PET-OMat-S (machine-learned potential) predicts that PtCuAl2 (space group P4/mmm) has an atomic volume of 14.1 Å^3/atom.

WC gives SnGe3S4 (space group C2/m) a theoretical Eg of 0.00 eV. In experiments on Ge0.75Sn0.25S (Pnma), the band gap is 1.4 eV (nanostructure, diffuse reflectance).

HSE06 hybrid DFT gives 2H-stannic sulfide (space group No. 164) a theoretical Eg of 2.08 eV. When SnS2 (P-3m1) is measured, the band gap is 2.22 eV (single crystal, n-type, grown by chlorine vapor transport).

DFT (PBEsol) gives Sc5AlN6 (space group C2/m) a cell length a of 13.61 Å, a cell parameter along the b axis of 3.119 Å, a c-axis lattice parameter of 6.225 Å, a density ρ of 4.336 g/cm^3, a mean nearest-neighbor separation of 2.174 Å and a ∠(a, c) of the conventional cell of 103.2 degrees.

DFT (PBE) predicts that FeInO3 (space group R32) (remark: not the ground state; doubtful: it includes the strain energy of another functional's geometry) has an enthalpy of formation of -1.33 eV/atom.

LDA+U predicts that Mg₂TiSnO₆ (magnesium titanium tin oxide) (space group No. 146) has a reciprocal of the direction-averaged inverse hole effective mass of 1.792 m0.

rev-vdW-DF2 predicts that Ge₄SSe₃ (space group No. 6) (uniaxial strain ε = -1% along [010]) has an average electron effective mass of 0.25 m0.

GLLB-SC gives NaSbF₆ (sodium antimony hexafluoride) (space group No. 225) a theoretical Eg of 9.37 eV.

DFT (PBEsol) gives In₂PSb (space group No. 160) (under an applied pressure of 8 GPa) an atomic volume of 26.4 Å^3/atom.

DFT-LDA gives CsCl-type ruthenium monoaluminide (uniaxial strain ε = -2.4% along [001]) an electronic density of states near the Fermi level (within about 0.2 eV) of 0.785 states/eV per atom and a Fermi-surface average of vF of 5.585 10⁵ m/s.

GFN1-xTB (tight binding) gives Bi3SbSeTe5 (space group Pm) (-2.4% uniaxial strain along [100]) a strain energy per atom of 2.076 meV atom⁻¹ and a stress along the uniaxial loading direction (positive for tension) of -0.932 GPa.

DFT (PBEsol) predicts that TaTiN2 (space group Amm2) has an atomic volume of 10.1 Å^3/atom.

DFT (PBE) predicts that beta-Zn2P2O7 (space group C2/m) has a density ρ of 4.082 g/cm^3, a mean nearest-neighbor separation of 1.640 Å, a cell length a of 6.691 Å, a cell parameter along the b axis of 8.389 Å, a c-axis lattice parameter of 4.580 Å and a ∠(a, c) of the conventional cell of 105.3 degrees. As measured, Zn2P2O7 (α, C2/c) has a density of 4.13 g/cm³ (single crystal, X-ray density, X-ray diffraction).

MS2 gives AuGaO2 (space group P4mm) an electronic density of states near the Fermi level (within about 0.2 eV) of 0.408 states/eV per atom and a Fermi-surface average of vF of 6.196 10⁵ m/s.

DFT (PBE) predicts that Li₂MgNb₂O₇ (lithium magnesium niobium oxide) (space group No. 139) has a density ρ of 3.954 g/cm^3, a mean nearest-neighbor separation of 2.027 Å, a cell length a of 3.928 Å, a c-axis lattice parameter of 18.29 Å and a ⟨d⟩ from the Mg site to its 12 NNs of 2.689 Å.

DFT (PBE) gives Sc₃Al₂N₅ (scandium aluminum nitride) (space group No. 12) a reciprocal of the direction-averaged inverse hole effective mass of 0.420 m0.

DFT (PBE) gives SnCSi₆ (space group No. 160) a cell length a of 7.521 Å, a c-axis lattice parameter of 9.340 Å, a density ρ of 3.258 g/cm^3, a mean nearest-neighbor separation of 2.178 Å, a shortest C nearest-neighbour distance of 2.023 Å and a maximum distance from C to its first-shell neighbors of 2.023 Å.

PET-OMAD-S (machine-learned potential) predicts that hexagonal tungsten monocarbide (+1.5% equibiaxial strain in (0001)) has a strain energy per atom of 10.42 meV atom⁻¹ and a mean in-plane stress σ∥ (positive = tensile) of 10.56 GPa.

r2SCAN meta-GGA predicts that ZrMoN₂ (zirconium molybdenum nitride) (space group No. 164) (remark: doubtful) has an electronic density of states near the Fermi level (within about 0.2 eV) of 0.291 states/eV per atom.

HSE06 hybrid DFT predicts that In₆PAs₅ (space group No. 156) (-1.2% equibiaxial strain in (0001)) has a theoretical lowest direct bandgap of 0.549 eV.

PET-OMat-S (machine-learned potential) predicts that PtCoNi₂Si₂ (platinum cobalt nickel silicide) (space group No. 156) has an enthalpy of formation of -0.48 eV/atom.

MS2 gives RhAl2 (space group Fm-3m) an electronic density of states near the Fermi level (within about 0.2 eV) of 0.476 states/eV per atom and a Fermi-surface average of vF of 8.129 10⁵ m/s.

DFT (PBEsol) gives Zr₂GeSiO₈ (space group No. 143) an enthalpy of formation of -2.77 eV/atom.

HSEsol predicts that a two-dimensional crystal of W₂S₃Se (remark: doubtful) has an electron affinity (EA) of 3.42 eV.

DFT (PBEsol) predicts that Y₂SiGeO₇ (space group No. 8) has an atomic volume of 13.5 Å^3/atom.

MACE-MPA-0 (machine-learned potential) gives CoMn₂SnO₆ (cobalt manganese tin oxide) (space group No. 146) a wavenumber of the lowest-lying optical phonon at the Brillouin zone centre (negative if imaginary) of 115.0 1/cm.

DFT (PBE) gives Sr₂TiRuO₆ (strontium titanium ruthenium oxide) (space group No. 123) (under an applied pressure of 6 GPa) a volume strain εV of -3.182 %.

rVV10 gives Lu₂Ge₂O₅ (space group No. 164) (remark: doubtful) a reciprocal of the direction-averaged inverse hole effective mass of 2.008 m0.

PET-MAD-S 1.6 (machine-learned potential) predicts that ScInN₂ (scandium indium nitride) (space group No. 156) has a VRH shear modulus G of 47.41 GPa, an aggregate Young's modulus Y (VRH) of 127.1 GPa, a c11 of 220.9 GPa, a c12 of 115.8 GPa, a c13 of 105.9 GPa and a c33 of 139.6 GPa.

SevenNet-l3i5+D3(BJ) (machine-learned potential) gives AlB₂N₃ (space group No. 194) an atomic volume of 11.4 Å^3/atom.

GW (G₀W₀@PBE) gives B1 zinc monoxide a theoretical Eg of 2.16 eV. Measurements on ZnO (wurtzite, P63mc) find a band gap of 3.37 eV.

PET-OMAD-S (machine-learned potential) predicts that Cd₅Hg₃Te₈ (cadmium mercury telluride) (space group No. 6) (+3% equibiaxial strain in (010)) has an atomic volume of 35.4 Å^3/atom.